DFT results

Q: What does r2SCAN give for SbAsSe3 (Pnma)?
A: The mean atomic volume is 27 Å³/atom.

Q: What does r2SCAN give for A15 W3Si (Pm-3n)?
A: The mean atomic volume is 15 Å³/atom.

Q: What does r2SCAN give for PdBe2 (Fddd, No. 70)?
A: The mean atomic volume is 10 Å³/atom.

Q: What does r2SCAN give for Ba5Si2N6 (P212121)?
A: The mean atomic volume is 19 Å³/atom.
Experiment gives Ba5Si2N6 (P212121) a volume of 18.66 Å³/atom (diffraction).

Q: What does r2SCAN give for Hf11TiO12N8 (Pmm2, No. 25)?
A: The mean atomic volume is 14 Å³/atom.

Q: What does r2SCAN give for HfTeO5 (C2/c, No. 15)?
A: The mean atomic volume is 12 Å³/atom.

Q: What does r2SCAN+rVV10 give for Sc4GaS6 (Cmcm, No. 63)?
A: The mean atomic volume is 20 Å³/atom.

Q: What does r2SCAN give for Tl2GeSe3 (P-1)?
A: The mean atomic volume is 30 Å³/atom.